TiSi2C3 (P3m1, No. 156) (-1.5% biaxial strain parallel to (0001)) was studied in GLLB-SC, where its hole effective mass (harmonic mean over directions) equals 0.864 m₀.
TiSi2O6 (C222, No. 21) (at p = 4 GPa) was studied in BLYP (remark: doubtful), where its hole effective mass (harmonic mean over directions) equals 2.071 m₀.
H4MgZnO4 (C2/m) (on the lattice of H4MgCdO4) was studied in LDA+U, where its calculated band gap equals 3.02 eV.
B2 MnNi was studied in PBEsol, where its unit-cell edge length a equals 2.871 Å, its ρ_calc equals 7.978 g/cm^3, its mean nearest-neighbor separation equals 2.486 Å, its distance from manganese to the closest atom in its first coordination shell equals 2.486 Å and its maximum first-shell Mn–neighbour separation r_max equals 2.486 Å. In experiments on it, a = 2.97 Å (β, cubic, powder, precipitate isolated from aged Fe-Ni-Mn martensite, X-ray diffraction).
Within r²SCAN, MoVN2 (P6_3/mmc, No. 194) (remark: doubtful: it includes the strain energy of another functional's geometry) is found to have an E_form of -0.97 eV/atom.
Within PBE+D3(BJ), GaAl2 (I4/mmm) (remark: doubtful) is found to have a DOS near EF (about ±0.2 eV) of 0.359 states/eV per atom.
SrSi2 (P4132) was studied in PBEsol, where its atomic volume equals 22.8 Å3/atom. In the lab, it shows a volume of 23.26 Å³/atom (diffraction).
Within PBEsol, rocksalt thallium monochloride is found to have an atomic volume of 31.7 Å3/atom. Experimentally, TlCl (Pm-3m) has a volume of 29.68 Å³/atom (diffraction).